Computed values

formula, symmetry, case, method, remark, result, experimental value
AgInTiZn, "P4mm, tetragonal", -, HSE06, -, enthalpy of formation -0.13 eV/atom, -
NNi3Pt, "Pm-3m, cubic", -, MACE-MPA-0 (machine-learned potential), -, shear modulus (VRH average) 75.58 GPa; Hill-averaged Young's modulus 203.4 GPa; C11 316.7 GPa; C12 170.8 GPa; C44 77.39 GPa; Poisson's ratio from the Hill-averaged bulk and shear moduli 0.345, -
chalcopyrite CdSb2Sn, -, +2.4% isotropic strain within the (100) plane, r²SCAN, -, strain-induced change in total energy 6.579 meV per atom; average in-plane stress (σxx + σyy)/2 (tensile > 0) 1.235 GPa, -
Ni2AuGa, P4/mmm, +2.4% biaxial strain in the (001) plane, PBEsol, -, lowest Γ-point phonon frequency excluding acoustic modes (imaginary reported as negative) 89.03 cm^-1, -
CaLaAuNi, Amm2, on the lattice of CaLaIrNi, r2SCAN+rVV10, -, mean density of states in a window of roughly ±0.2 eV centred on EF 0.710 states/eV per atom; mean Fermi velocity ⟨vF⟩ 3.696 10⁵ m/s, -
AsSe2Tl, "R3m, rhombohedral", -, MACE-MPA-0 (machine-learned potential), -, "C44 13.45 GPa; Poisson's ratio from the Hill-averaged bulk and shear moduli 0.290; longitudinal wave speed cL in a polycrystal 2.637 km s⁻¹; speed of sound (shear waves, polycrystal) 1.435 km s⁻¹; ΘD (elastic) 159.3 K", -
Al3Au2Sc2Zn, "P-4m2, tetragonal", -, PBEsol, without LO-TO splitting, top zone-centre optical mode 305 cm^-1, -
C16 Zr2Ni, I4/mcm, -, r²SCAN, -, V/N 18.3 Å^3/atom, volume = 18.32 Å³/atom (diffraction)
ordered Cs1.5Rb0.5Te, "P-4m2, tetragonal", +1.5% isotropic strain within the (001) plane, vdW-DF3-opt1, -, V/N 55.4 Å^3/atom, -
CdCuMgSe4Zn, "I-4, tetragonal", -, optB86b-vdW, -, mean density of states in a window of roughly ±0.2 eV centred on EF 0.670 states/eV per atom, -
SrAu4P2, R-3m, -, r²SCAN, without LO-TO splitting, top zone-centre optical mode 239 cm^-1, -
HfO8Sn3, "Pmmm, orthorhombic", -, PBE0, -, calculated direct band gap 4.153 eV, -